First-principles data

With DFT-LDA, we obtain for GdBi2O4Br in P4/mmm a net magnetic moment μ of 0.88 μB per atom.
With r2SCAN meta-GGA, we obtain for VNbO4 in Pc, no. 7 ((001) in-plane biaxial strain of +1.6%, no out-of-plane cell relaxation) a net magnetic moment μ of 0.33 μB per atom.
Calculations on CoNiF4 in P2_1/c, no. 14 (under uniaxial strain of -1.5% in the [010] direction) with DFT (PBEsol) yield a net magnetic moment μ of 0.00 μB per atom.
Calculations on Fe2OSeI2 in P4mm, no. 99 with r2SCAN meta-GGA yield a net magnetic moment μ of 0.88 μB per atom.
With DFT (PBE), we obtain for CrNbCN in R3m, no. 160 a net magnetic moment μ of 0.48 μB per atom.
With DFT (PBEsol), we obtain for FeCoS2 in R-3m, no. 166 a net magnetic moment μ of 0.78 μB per atom.
With DFT (PBEsol), we obtain for LaRu3Pb2 in P6/mmm, no. 191 (under 6 GPa) a net magnetic moment μ of 0.08 μB per atom.
Calculations on MnZn2Te3 in Imm2, no. 44 with DFT (PBE) (remark: not the ground state) yield a net magnetic moment μ of 0.83 μB per atom.
With DFT (PBE), we obtain for Cr3Ga9C5 in Amm2, no. 38 a net magnetic moment μ of 0.13 μB per atom.
With DFT-LDA, we obtain for RbZrFeAs2 in I-4m2, no. 119 ((001)-layered antiferromagnetic order) a net magnetic moment μ of 0.00 μB per atom.
With DFT (PBE), we obtain for CaMnSb2 in P4/nmm, no. 129 a net magnetic moment μ of 0.00 μB per atom.
With PBE+U, we obtain for CaMgV2O6 in Cmcm, no. 63 a net magnetic moment μ of 0.00 μB per atom.
With r2SCAN meta-GGA, we obtain for La8Ni3MnO17 in C2, no. 5 a net magnetic moment μ of 0.31 μB per atom.
Calculations on WMo2ReS8 in P3m1, no. 156 ((0001)-plane biaxial strain: -0.5%) with PBE+D3(BJ) yield a net magnetic moment μ of 0.00 μB per atom.
Calculations on HfMo2TiO8 in P2/m, no. 10 (under uniaxial strain of +1% in the [001] direction) with DFT (PBEsol) yield a net magnetic moment μ of 0.33 μB per atom.
Calculations on perovskite potassium cobalt fluoride with DFT (PBEsol) yield a net magnetic moment μ of 0.00 μB per atom.
Calculations on VSnO4 in Cmmm, no. 65 (applied [100]–[001] shear of +2.4%) with AM05 yield a net magnetic moment μ of 0.17 μB per atom.
Calculations on Au2CoSn in C2/m, no. 12 (under 0.5 GPa) with DFT (PBE) (remark: doubtful: it relaxed to a cell whose proportions differ from the given one's by over 8%) yield a net magnetic moment μ of 0.48 μB per atom.
With DFT (PBE), we obtain for PtNi2 in I4/mmm, no. 139 (under uniaxial strain of -0.8% in the [110] direction) a net magnetic moment μ of 0.55 μB per atom.
With DFT-LDA, we obtain for KCuVN2 in P-4m2, no. 115 ((001)-plane biaxial strain: -1%) (remark: doubtful) a net magnetic moment μ of 0.03 μB per atom.
With DFT-LDA, we obtain for Co7Ni in Pmm2, no. 25 a net magnetic moment μ of 1.46 μB per atom.
Calculations on YMoSe3 in P3m1, no. 156 ((0001)-plane biaxial strain: +2.4%) with PBE+D3(BJ) yield a net magnetic moment μ of 0.39 μB per atom.
Calculations on KFeTe2 in C2/c, no. 15 ((010)-plane biaxial strain: -1.5%) with DFT (PBEsol) yield a net magnetic moment μ of 0.00 μB per atom.
Calculations on Bi2AlFeO6 in R3, no. 146 (under uniaxial strain of +1.5% in the [0001] direction) with WC (remark: not the ground state) yield a net magnetic moment μ of 0.50 μB per atom.
Calculations on Cr5Te8 in P-3m1 with HSE06 hybrid DFT yield a net magnetic moment μ of 1.13 μB per atom. As measured, CrTe1.6 (alloy, C2/m) has a saturation moment per atom of 0.9231 μB (saturation magnetization).
Calculations on Fe2IrCo in Cmmm with DFT-LDA yield a net magnetic moment μ of 1.77 μB per atom.
Calculations on Co2Pd in I4/mcm, no. 140 (at the lattice parameters of Co2Cu) with DFT-LDA yield a net magnetic moment μ of 1.20 μB per atom.
With DFT-LDA, we obtain for Pb3ZrRu2O9 in Cmmm a net magnetic moment μ of 0.20 μB per atom.
Calculations on CoFe in Fd-3m, no. 227 with DFT (PBEsol) yield a net magnetic moment μ of 2.08 μB per atom. Measurements on CoFe (CuZn type, Pm-3m) find a saturation moment per atom of 2.35 μB (0 K, ordered state).
Calculations on La2CoZrO6 in P4/mmm (on the lattice of La2CoTiO6) with DFT (PBEsol) yield a net magnetic moment μ of 0.03 μB per atom.
With DFT-LDA, we obtain for MnCoNi2 in Pmmm, no. 47 ((001)-plane biaxial strain: -2.4%) (remark: not the ground state) a net magnetic moment μ of 0.46 μB per atom.
With r2SCAN meta-GGA, we obtain for WMoIr2Co4 in Amm2, no. 38 (applied [001]–[100] shear of +3.6%) a net magnetic moment μ of 0.42 μB per atom.